Simulation summary

With PBEsol, we obtain for a neutral Al interstitial in Y₃IrNi₂Al₃ (P31m) (27-atom cell, from the pure elements) (remark: doubtful: a label or description may not fit the structure that was computed) a defect formation enthalpy ΔH_f of 0.97 eV.
Calculations on the CaNi₂Ga (101̄0) surface (P6₃/mmc) (10.6 Å film) with r²SCAN yield an E_vac − E_F of 3.43 eV.
With OFR2, we obtain for La3NPBi (P21/m) a density of states within about 0.4 eV of the Fermi energy of 0.129 states/eV per atom.
Calculations on AgCd (Pm3̄m) with r²SCAN yield a volume per atom of 18.8 Å³/atom. In the lab, it shows a volume of 18.46 Å³/atom (diffraction).
With HSE06, we obtain for the LaCuAlSi₂ (1 0 0) surface (I4̄m2) (4.1 Å film) a computed band gap E_g of 0.00 eV.
Calculations on the ZrCoPt₂ (1 0 0) surface (I4/mmm) (5.8 Å film) with HSE06 yield an E_vac − E_F of 4.44 eV.
Calculations on Mg3PdAu5Zn3 (Imm2) with HSE06 yield a volume per atom of 16.4 Å³/atom.
Calculations on Ca₂SnO₄ (Pbam) with MACE-MPA-0 (machine-learned potential) yield a volume per atom of 13.5 Å³/atom. As measured, it has a volume of 13.02 Å³/atom (diffraction).
Calculations on the Ta₃Cr (1 1 0) surface (P4/mmm) (6.7 Å film) with HSE06 yield a computed band gap E_g of 0.00 eV.
With SevenNet-0 (machine-learned potential), we obtain for a neutral vacant P site (site 7 of 7) in ordered GaP₀.₈₇₅As₀.₁₂₅ (Cm) (32-atom cell, from the pure elements) a defect formation enthalpy ΔH_f of 2.51 eV.
Calculations on Hf₂TiNi (P4/mmm) with r²SCAN yield a volume per atom of 17.6 Å³/atom.
With PBEsol, we obtain for V substituting for Ag in Ag2CdGeS4 (Pmn21) (1 in 8) a net spin magnetic moment per cell of 3.926 Bohr magnetons and a max. atomic spin moment m_s of 2.279 Bohr magnetons.
With PBEsol+SOC, we obtain for TaCo2Al5 (I4/mmm) a density of states within about 0.2 eV of the Fermi energy of 0.219 states/eV per atom.
Calculations on the Y₅RhPd₄ (1 0 1) surface (P4/mmm) (6.8 Å film) with HSE06 yield an E_vac − E_F of 3.55 eV.
With PBEsol, we obtain for a neutral vacant C site (next to 6 Nb) in TiNbGaC (P3̄m1) (32-atom cell) a density of states within about 0.4 eV of the Fermi energy of 0.515 states/eV per atom.
With HSEsol, we obtain for Na₃LuCl₆ (R3̄) a computed minimum vertical band gap of 6.714 eV.
With PBEsol, we obtain for La₂RhSe (R3̄m) a Debye temperature from elastic constants of 229.1 K.
Calculations on Hf₂CoSn (P2₁/m) with PBEsol+DMFT yield a max. long-lived d moment (PM state) of 0.094 Bohr magnetons, a maximum instantaneous local moment of a d shell of 1.439 Bohr magnetons and a quasiparticle mass enhancement of 1.084.
With HSE06, we obtain for a neutral Ga vacancy (site 1 of 5) in Ga5AlN6 (Pm) (24-atom cell) a computed HOMO-LUMO gap of 0.964 eV, a net spin magnetic moment per cell of 3 Bohr magnetons and a max. atomic spin moment m_s of 0.675 Bohr magnetons.
Calculations on the NiAu₅ (1 0 0) surface (C2/m) (17.5 Å film) with HSE06 yield a density of states within about 0.2 eV of the Fermi energy of 0.351 states/eV per atom.
Calculations on a (101) thin film of BaCaAsF (about 8 Å thick (on the ordered crystal's own axes), with Pb for the outermost Ca) with PBEsol yield a computed band gap E_g of 0.97 eV.
With r²SCAN, we obtain for a Si atom occupying an In lattice site (site 3 of 3) in In₄Ga₃AlN₈ (Cmm2) (1 in 8) a cell parameter a of 6.616 Å, a b of 6.624 Å, a c of 9.412 Å, a doped-site bond distance d_avg, averaged over the 4 nearest neighbours of 1.807 Å and a change in cell volume per atom of -2.471 %.
Calculations on the (110) surface of SrCaSn (F-43m) (10.9 Å film) with HSE06 yield an ionization potential of 3.39 eV.
Calculations on a neutral vacant Ga site in MnGaGe (I4/mmm) (30-atom cell) with PBEsol yield a density of states within about 0.4 eV of the Fermi energy of 0.519 states/eV per atom, a spin polarisation in the vicinity of the Fermi level of -34.02 %, a net spin magnetic moment per cell of 18.33 Bohr magnetons and a max. atomic spin moment m_s of 1.948 Bohr magnetons.